Calculated properties

compound; space group; case; functional; volume [Å³/atom]; lab value
WNbCN; #31; -; DFT-LDA; 10.3; -
H2FeO2; #164; -; rev-vdW-DF2; 8.0; H2FeO2 (Cmcm): volume = 7.45 Å³/atom (diffraction)
3R-MoSe2; R3m; -1% biaxial strain in the (0001) plane; DFT-LDA; 19.0; -
rock-salt HfC; Fm-3m; +1% biaxial strain in the (001) plane; GGA-PBE; 12.7; -